Q: What does r2SCAN give for NiAs-type SnIr ((0001)-plane biaxial strain: -1.6%)?
A: The volume is 19 Å³/atom.
Measurements on unstrained SnIr (P63/mmc) find a volume of 19.05 Å³/atom (diffraction).

Task: estimate the PET-OMAD-S (machine-learned potential) result for ordered Cd₀.₅Zn₀.₅Se [#115].
Answer: volume 25 Å³/atom

Task: estimate the MEAM (force field) result for omega-Ti (remark: without LO-TO splitting).
Answer: top optical phonon 253 cm-1

Q: What does PET-OMAD-S (machine-learned potential) give for Pd₂Zr [#139]?
A: The energy of formation is -0.8 eV/atom.